r²SCAN predicts that tetragonal AlGaSc$_3$N$_5$ [I4mm] has a V/N of 10.6 Å^3/atom. PBEsol gives tetragonal Ni$_3$Cu$_3$FeMn [P$\bar{4}$m2] a V/N of 11.2 Å^3/atom. r²SCAN gives trigonal Cu$_2$Ru$_4$Ta$_3$Ti$_3$ [P$\bar{3}$m1] (ε$_{biax}$ = -2.4% in the (0001) plane) a V/N of 14.6 Å^3/atom. PBEsol predicts that Ga5AlN6 [R3] (+1% uniaxial strain along [0001]) has a V/N of 11.3 Å^3/atom. PET-OMat-S (machine-learned potential) gives monoclinic Ni$_2$Fe$_3$ [C2/m] a V/N of 11.4 Å^3/atom. PBE predicts that tetragonal Al$_2$CuNi [P4/mmm] (uniaxial [001] strain of +3%) has a V/N of 12.7 Å^3/atom. PBE+U predicts that trigonal TiFeNaF$_6$ [P321] has a V/N of 12.9 Å^3/atom. PET-OMat-S (machine-learned potential) gives monoclinic FeNi$_3$ [C2/m] a V/N of 10.5 Å^3/atom. Measurements on FeNi3 (Pm-3m) find a volume of 11.14 Å³/atom (diffraction). RPBE predicts that cubic ZnMg$_3$S$_4$ [Pm$\bar{3}$m] (ε$_{biax}$ = -2.25% in the (001) plane) has a V/N of 17.5 Å^3/atom. PBEsol predicts that GdFeO3-type ZrBaS$_3$ (ε$_{biax}$ = +1% in the (100) plane) has a V/N of 23.7 Å^3/atom. MACE-MPA-0+D3(BJ) (machine-learned potential) gives trigonal Cd$_3$H$_4$O$_5$ [P$\bar{3}$m1] a V/N of 10.9 Å^3/atom. MACE-MPA-0 (machine-learned potential) gives rhombohedral BiP [R3m] a V/N of 26.4 Å^3/atom. PBEsol gives ZnMnSeTe [R-3m] (spins alternating (10-10) planes) a V/N of 21.0 Å^3/atom. PBE gives cubic LaAs [F$\bar{4}$3m] a V/N of 39.5 Å^3/atom. Experiment gives LaAs (Fm-3m) a volume of 29.09 Å³/atom (diffraction). r2SCAN+rVV10 predicts that Sn2S2SeTe [P3m1] has a V/N of 25.3 Å^3/atom. PBE+U gives NaCrSi2O6 [C2/c] a V/N of 11.0 Å^3/atom. Measurements on NaCrSi2O6 (C2/c) find a volume of 10.47 Å³/atom (diffraction).